First-principles data

BaMg2Bi2 (space group P-3m1, No. 164), ε_[0001] = +1.2%, uniaxial by DFT (PBE) → theoretical smallest direct gap 0.699 eV
AlBP2 (space group P3m1, No. 156), constrained to the GaBP2 lattice by MS2 → theoretical smallest direct gap 1.790 eV
GaBP2 (space group R3m, No. 160), under biaxial strain of +1.6% in the (0001) plane by HSE06@PBE → theoretical smallest direct gap 1.822 eV
ordered In0.5Ga0.5N (space group Pmn2_1, No. 31), ε_[010] = +2%, uniaxial by DFT (PBE) → theoretical smallest direct gap 0.227 eV [lab value: In0.5Ga0.5N (alloy, wurtzite, P63mc): band gap = 1.75 eV (film, 295 K, optical absorption)]
SrMg2N2 (space group P-3m1, No. 164) by HSE06 hybrid DFT → theoretical smallest direct gap 2.760 eV
Mg2CdZn3Se6 (space group P3m1, No. 156) by HSE06@PBE → theoretical smallest direct gap 2.035 eV
BaSrTi2O6 (space group P4mm), +1.6% biaxial strain in the (001) plane, other dimensions held by PBE0+D3(BJ)-ATM → theoretical smallest direct gap 4.041 eV [lab value: BaSrTi2O6 (alloy, Pm-3m): smallest direct gap = 3.96 eV (film, optical transmittance)]
antifluorite dilithium telluride by HSE06@PBE → theoretical smallest direct gap 4.036 eV
GeSi5 (space group C2/m), +2% uniaxial strain along [010], other dimensions held by optB88-vdW → theoretical smallest direct gap 0.789 eV
LaYGa2O6 (space group P4/mmm, No. 123), P = 4 GPa by DFT (PBE) → theoretical smallest direct gap 3.534 eV
ordered Ge0.5Si0.5O2 (space group P2/c, No. 13), under biaxial strain of -1% in the (001) plane by HSE06@PBE → theoretical smallest direct gap 4.904 eV
2H-tungsten(IV) selenide (space group P6_3/mmc, No. 194), ε_[1-100] = -1%, uniaxial by GFN1-xTB (tight binding) → theoretical smallest direct gap 2.032 eV [lab value: unstrained WSe2 (P63/mmc): smallest direct gap = 1.62 eV (spectroscopic ellipsometry)]